Q: What does DFT (r2SCAN) give for yttrium palladium borocarbide (space group I4/mmm)?
A: The highest phonon frequency ω_max is 1363 cm-1, the mean phonon frequency is 334 cm-1, the Debye temperature from the mean phonon frequency is 642 K, the largest frequency gap in the phonon band structure is 450 cm-1, the phonon zero-point energy E_ZP is 62.2 meV per atom and the constant-volume specific heat (Cv, 298 K) is 0.357 J/g·K.

Q: What does r2SCAN+rVV10 give for TbH₂Br (space group R3̄m)?
A: The highest phonon frequency ω_max is 1342 cm-1, the highest LO phonon frequency at Γ is 1342 cm-1, the mean phonon frequency is 569 cm-1, the Debye temperature from the mean phonon frequency is 1091 K, the largest frequency gap in the phonon band structure is 228 cm-1 and the phonon zero-point energy E_ZP is 105.8 meV per atom.

Task: estimate the r2SCAN+U result for CoGeB₂O₆ (space group R3̄).
Answer: highest phonon frequency ω_max 1400 cm-1, highest LO phonon frequency at Γ 1400 cm-1, mean phonon frequency 564 cm-1, Debye temperature from the mean phonon frequency 1082 K, largest frequency gap in the phonon band structure 268 cm-1 and phonon zero-point energy E_ZP 104.9 meV per atom

Task: estimate the DFT (r2SCAN) result for Mo₃Bi₁₀O₂₄ (space group C2).
Answer: highest phonon frequency ω_max 907 cm-1, mean phonon frequency 298 cm-1, Debye temperature from the mean phonon frequency 573 K, largest frequency gap in the phonon band structure 115 cm-1, phonon zero-point energy E_ZP 55.5 meV per atom and constant-volume specific heat (Cv, 298 K) 0.271 J/g·K

Q: What does DFT (r2SCAN) give for CuCaSF (space group P4/nmm)?
A: The highest phonon frequency ω_max is 453 cm-1, the highest LO phonon frequency at Γ is 453 cm-1, the mean phonon frequency is 203 cm-1, the Debye temperature from the mean phonon frequency is 389 K, the largest frequency gap in the phonon band structure is 0 cm-1 and the phonon zero-point energy E_ZP is 37.7 meV per atom.

Task: estimate the r2SCAN+rVV10 result for Al₂CaSe₄ (space group Cccm).
Answer: highest phonon frequency ω_max 452 cm-1, mean phonon frequency 190 cm-1, Debye temperature from the mean phonon frequency 365 K, largest frequency gap in the phonon band structure 76 cm-1, phonon zero-point energy E_ZP 35.4 meV per atom and constant-volume specific heat (Cv, 298 K) 0.389 J/g·K

Q: What does r2SCAN+rVV10 give for SnSeS (space group P6₃mc)?
A: The highest phonon frequency ω_max is 328 cm-1, the mean phonon frequency is 172 cm-1, the Debye temperature from the mean phonon frequency is 329 K, the largest frequency gap in the phonon band structure is 8 cm-1, the phonon zero-point energy E_ZP is 31.9 meV per atom and the constant-volume specific heat (Cv, 298 K) is 0.305 J/g·K.

Task: estimate the DFT (r2SCAN) result for MgGeP₂O₈ (space group C2/m).
Answer: highest phonon frequency ω_max 1286 cm-1, highest LO phonon frequency at Γ 1286 cm-1, mean phonon frequency 521 cm-1, Debye temperature from the mean phonon frequency 1000 K, largest frequency gap in the phonon band structure 161 cm-1 and phonon zero-point energy E_ZP 97.0 meV per atom

Q: What does DFT (r2SCAN) give for RhGdSr₃O₆ (space group R3̄c)?
A: The highest phonon frequency ω_max is 577 cm-1, the highest LO phonon frequency at Γ is 574 cm-1, the mean phonon frequency is 283 cm-1, the Debye temperature from the mean phonon frequency is 543 K, the largest frequency gap in the phonon band structure is 12 cm-1 and the phonon zero-point energy E_ZP is 52.6 meV per atom.

Q: What does DFT (r2SCAN) give for ZnMgS₂ (space group Pmn2₁)?
A: The highest phonon frequency ω_max is 416 cm-1, the highest LO phonon frequency at Γ is 416 cm-1, the mean phonon frequency is 230 cm-1, the Debye temperature from the mean phonon frequency is 441 K, the largest frequency gap in the phonon band structure is 14 cm-1 and the phonon zero-point energy E_ZP is 42.8 meV per atom.

Task: estimate the r2SCAN+rVV10 result for beta-zirconium nitride chloride.
Answer: highest phonon frequency ω_max 738 cm-1, highest LO phonon frequency at Γ 700 cm-1, mean phonon frequency 322 cm-1, Debye temperature from the mean phonon frequency 619 K, largest frequency gap in the phonon band structure 112 cm-1 and phonon zero-point energy E_ZP 60.0 meV per atom

Q: What does DFT (r2SCAN) give for Li3CeSb2 (space group P-3m1) (remark: may be too low, without LO-TO splitting)?
A: The highest phonon frequency ω_max is 386 cm-1.

Q: What does DFT (r2SCAN) give for ZrSrTeO₆ (space group P3̄1c)?
A: The highest phonon frequency ω_max is 720 cm-1, the highest LO phonon frequency at Γ is 720 cm-1, the mean phonon frequency is 364 cm-1, the Debye temperature from the mean phonon frequency is 698 K, the largest frequency gap in the phonon band structure is 68 cm-1 and the phonon zero-point energy E_ZP is 67.7 meV per atom.

Task: estimate the r2SCAN+rVV10 result for BaCa5Te6 (space group C2/m).
Answer: highest phonon frequency ω_max 225 cm-1, highest LO phonon frequency at Γ 225 cm-1, mean phonon frequency 117 cm-1, Debye temperature from the mean phonon frequency 224 K, largest frequency gap in the phonon band structure 0 cm-1 and phonon zero-point energy E_ZP 21.7 meV per atom

Experimentally, MnB4 (monoclinic, P21/c) has a Debye temperature of 1095 K (calorimetric, thermal-relaxation calorimetry).
Task: estimate the DFT (r2SCAN) result for MnB4 (space group Pnnm).
Answer: highest phonon frequency ω_max 971 cm-1, mean phonon frequency 579 cm-1, Debye temperature from the mean phonon frequency 1111 K, largest frequency gap in the phonon band structure 120 cm-1, phonon zero-point energy E_ZP 107.7 meV per atom and constant-volume specific heat (Cv, 298 K) 0.702 J/g·K

Q: What does DFT (r2SCAN) give for ZnBa₂N₂ (space group I4/mmm)?
A: The highest phonon frequency ω_max is 755 cm-1, the highest LO phonon frequency at Γ is 755 cm-1, the mean phonon frequency is 210 cm-1, the Debye temperature from the mean phonon frequency is 403 K, the largest frequency gap in the phonon band structure is 294 cm-1 and the phonon zero-point energy E_ZP is 39.1 meV per atom.

Task: estimate the DFT (r2SCAN) result for WTi (space group Fd3̄m).
Answer: highest phonon frequency ω_max 276 cm-1, mean phonon frequency 168 cm-1, Debye temperature from the mean phonon frequency 323 K, largest frequency gap in the phonon band structure 16 cm-1, phonon zero-point energy E_ZP 31.3 meV per atom and constant-volume specific heat (Cv, 298 K) 0.203 J/g·K

Q: What does DFT (r2SCAN) give for KGe₃TaO₉ (space group P6̄c2)?
A: The highest phonon frequency ω_max is 987 cm-1, the mean phonon frequency is 387 cm-1, the Debye temperature from the mean phonon frequency is 742 K, the largest frequency gap in the phonon band structure is 157 cm-1, the phonon zero-point energy E_ZP is 72.0 meV per atom and the constant-volume specific heat (Cv, 298 K) is 0.440 J/g·K.

Task: estimate the r2SCAN+U result for CrYGeO₅ (space group Pbam).
Answer: highest phonon frequency ω_max 872 cm-1, highest LO phonon frequency at Γ 870 cm-1, mean phonon frequency 401 cm-1, Debye temperature from the mean phonon frequency 769 K, largest frequency gap in the phonon band structure 76 cm-1 and phonon zero-point energy E_ZP 74.5 meV per atom

Q: What does r2SCAN+rVV10 give for C₄H₁₆B₂N₂ (space group P1̄)?
A: The highest phonon frequency ω_max is 3143 cm-1, the mean phonon frequency is 1318 cm-1, the Debye temperature from the mean phonon frequency is 2528 K, the largest frequency gap in the phonon band structure is 931 cm-1, the phonon zero-point energy E_ZP is 245.1 meV per atom and the constant-volume specific heat (Cv, 298 K) is 1.60 J/g·K.

Q: What does DFT (r2SCAN) give for B2 IrAl (space group Pm-3m)?
A: The highest phonon frequency ω_max is 448 cm-1, the mean phonon frequency is 232 cm-1, the Debye temperature from the mean phonon frequency is 445 K, the largest frequency gap in the phonon band structure is 97 cm-1, the phonon zero-point energy E_ZP is 43.1 meV per atom and the constant-volume specific heat (Cv, 298 K) is 0.202 J/g·K.

Q: What does DFT (r2SCAN) give for Ru₂YBa₃O₉ (space group P6₃/mmc)?
A: The highest phonon frequency ω_max is 792 cm-1, the mean phonon frequency is 296 cm-1, the Debye temperature from the mean phonon frequency is 567 K, the largest frequency gap in the phonon band structure is 62 cm-1, the phonon zero-point energy E_ZP is 55.0 meV per atom and the constant-volume specific heat (Cv, 298 K) is 0.362 J/g·K.

Task: estimate the DFT (r2SCAN) result for BiInPt₂Ti₂ (space group I4̄2d).
Answer: highest phonon frequency ω_max 256 cm-1, highest LO phonon frequency at Γ 253 cm-1, mean phonon frequency 154 cm-1, Debye temperature from the mean phonon frequency 295 K, largest frequency gap in the phonon band structure 10 cm-1 and phonon zero-point energy E_ZP 28.6 meV per atom

Task: estimate the DFT (r2SCAN) result for CsKCeF6 (space group P-31c).
Answer: highest phonon frequency ω_max 503 cm-1